Within PET-OMat-S (machine-learned potential), MnCo<sub>6</sub> [Cmcm] (remark: without LO-TO splitting) is found to have a highest phonon wavenumber at q = 0 (without LO–TO splitting) of 329 cm^-1.
CoRh<sub>2</sub>Ni<sub>3</sub>Al<sub>6</sub> [Pmm2] was studied in PBEsol, where its density ρ equals 6.833 g cm⁻³, its mean nearest-neighbor separation equals 2.495 Å, its length of lattice vector a equals 2.869 Å, its b equals 5.741 Å, its c equals 8.892 Å and its average nearest-neighbor distance at the 14-coordinate Co site equals 2.652 Å.
Ti<sub>4</sub>NbN<sub>5</sub> [R-3m] (+3% uniaxial strain along [0001]) was studied in LDA, where its length of lattice vector a equals 2.948 Å, its c equals 37.78 Å, its density ρ equals 6.210 g cm⁻³, its mean nearest-neighbor separation equals 2.106 Å, its min. Ti–1NN distance equals 2.089 Å and its maximum distance from Ti to its first-shell neighbors equals 2.105 Å.
SnNiTe<sub>2</sub> [R-3m] was studied in r²SCAN (remark: doubtful: it includes the strain energy of another functional's geometry), where its formation energy per atom equals -0.1 eV per atom.
LiGe [Immm] was studied in PBE, where its average volume per atom equals 21 Å³ per atom. Experiment gives LiGe (I41/a) a volume of 17.23 Å³/atom (293 K, diffraction).
wurtzite InN [P6<sub>3</sub>mc] was studied in r²SCAN, where its K<sub>0</sub> equals 140 GPa. Experimentally, it has a bulk modulus of 125.5 GPa (powder, x-ray diffraction in a diamond-anvil cell).
Within r²SCAN, SnSi5 [P31m] is found to have an average volume per atom of 22 Å³ per atom.
Within PBE+D3, wurtzite GaP [P63mc] (-0.75% biaxial strain in the (0001) plane) is found to have an average volume per atom of 21 Å³ per atom. When unstrained GaP (F-43m) is measured, the volume is 20.24 Å³/atom (diffraction).
TiSiO<sub>4</sub> [Pmma] was studied in rigid-ion Morse (force field), where its average volume per atom equals 20 Å³ per atom.
Within MACE-MPA-0 (machine-learned potential), Na<sub>2</sub>LiSbO<sub>4</sub> [P-6m2] (+1% biaxial strain in the (0001) plane, other dimensions held) (remark: without LO-TO splitting) is found to have a highest phonon wavenumber at q = 0 (without LO–TO splitting) of 780 cm^-1.
Within r²SCAN, CoPdNi<sub>2</sub> [C2/m] (+2% uniaxial strain along [100]) is found to have a net spin moment of 1.0 μB/atom.
Within MS2, rock-salt BaTe [Fm-3m] is found to have an average volume per atom of 43 Å³ per atom. Experimentally, it has a volume of 42.62 Å³/atom (diffraction).
TiO<sub>2</sub> [P3<sub>1</sub>21] was studied in PBEsol, where its frequency of the highest optical mode at Γ in the computed cell equals 975.1 cm^-1 and its ΔE relative to P6222 equals 0.02 meV/atom.
Within rVV10, Ge2Sc2Te5 [P-3m1] (-1.2% biaxial strain in the (0001) plane) is found to have an ε<sub>⊥</sub> (normal to the (0001) plane) of 0.894 %.
FeSbAs [Pmn21] (-0.5% biaxial strain in the (001) plane) was studied in PET-OMAD-S (machine-learned potential), where its strain energy equals 0.779 meV/atom and its average in-plane stress (tensile positive) equals -1.482 GPa.
Within LDA, IrPt2NiAl4 [Pmm2] is found to have a N(E) within ~0.2 eV of E<sub>F</sub> of 0.331 states/eV per atom.
Within r²SCAN, β′-AgZn [Pm-3m] (+0.75% shear strain between [001] and [110]) is found to have a calculated band gap E<sub>g</sub> of 0.0 eV. Measurements on unstrained AgZn (phase not stated) find a band gap of 0 eV (metallic, no gap).
NbCrN<sub>2</sub> [P-6m2] (on the lattice of NbVN2) was studied in LAK, where its net spin moment equals 0.3 μB/atom.
SnSiC<sub>2</sub> [P6<sub>3</sub>mc] (-0.8% biaxial strain in the (0001) plane) was studied in PBE, where its length of lattice vector a equals 3.315 Å, its c equals 11.07 Å, its density ρ equals 5.385 g cm⁻³, its mean nearest-neighbor separation equals 1.959 Å, its min. Si–1NN distance equals 1.865 Å and its maximum distance from Si to its first-shell neighbors equals 2.000 Å.
Within PET-OMat-S (machine-learned potential), NiAl [Pnma] is found to have an average volume per atom of 12 Å³ per atom. In the lab, NiAl (Pm-3m) shows a volume of 11.96 Å³/atom (diffraction).
TaSbSe5 [Pm] (at 2 GPa) was studied in PBE0, where its calculated band gap E<sub>g</sub> equals 0.0 eV.
Within rVV10, MoSeS [C2/m] (remark: doubtful) is found to have an electron effective mass of 0.60 mₑ.
Ca<sub>4</sub>ZnO<sub>5</sub> [R-3m] was studied in PBEsol, where its electron effective mass equals 0.55 mₑ.
Within PBEsol, Ga<sub>3</sub>P<sub>2</sub>Sb [I-4m2] (-3% biaxial strain in the (110) plane) is found to have an ε<sub>⊥</sub> (normal to the (110) plane) of 2.654 %.
Within PBEsol, PbSnZr<sub>2</sub>O<sub>6</sub> [P4/mmm] is found to have a length of lattice vector a of 4.134 Å, a c of 8.268 Å, a density ρ of 7.102 g cm⁻³ and a mean nearest-neighbor separation of 2.236 Å.
CuRh<sub>2</sub>Se<sub>4</sub> [Fd-3m] (-0.5% biaxial strain in the (110) plane) was studied in PBEsol, where its average volume per atom equals 19 Å³ per atom.
Within PBE+D3(BJ), AlBNP [P-6m2] (-0.8% biaxial strain in the (0001) plane) is found to have an ε<sub>⊥</sub> (normal to the (0001) plane) of 0.204 %.
Within PBE, W<sub>3</sub>MoO<sub>12</sub> [P4] (-0.75% biaxial strain in the (001) plane) is found to have an average volume per atom of 14 Å³ per atom.
Within PBE, CoPdSi2 [P21] (+1% biaxial strain in the (001) plane) is found to have a N(E) within ~0.2 eV of E<sub>F</sub> of 0.443 states/eV per atom, a strain energy of 1.450 meV/atom and an average in-plane stress (tensile positive) of 1.858 GPa.
Within r²SCAN, LaTiO<sub>3</sub> [Pm-3m] (on the lattice of LaCoO3) is found to have a calculated band gap E<sub>g</sub> of 0.0 eV. As measured, unstrained LaTiO3 (orthorhombic perovskite, Pnma) has a band gap of 0.2 eV (Mott gap).
Bi<sub>5</sub>SbSe<sub>2</sub>Te<sub>7</sub> [P3m1] (+1% biaxial strain in the (0001) plane) was studied in rVV10, where its strain energy equals 1.320 meV/atom and its average in-plane stress (tensile positive) equals 0.611 GPa.
AlInSb<sub>2</sub> [P-4m2] was studied in LDA, where its length of lattice vector a equals 4.425 Å, its c equals 6.251 Å, its density ρ equals 5.227 g cm⁻³ and its mean nearest-neighbor separation equals 2.682 Å.